Within r2SCAN, rock-salt LaS in Fm-3m is found to have a V/N of 25.5 Å³/atom. In experiments on it, the volume is 25.08 Å³/atom (diffraction).
Within PET-OMat-S (machine-learned potential), the La-Mn-Au compound LaMnAu2 in P4/mmm, no. 123 is found to have a V/N of 21.4 Å³/atom.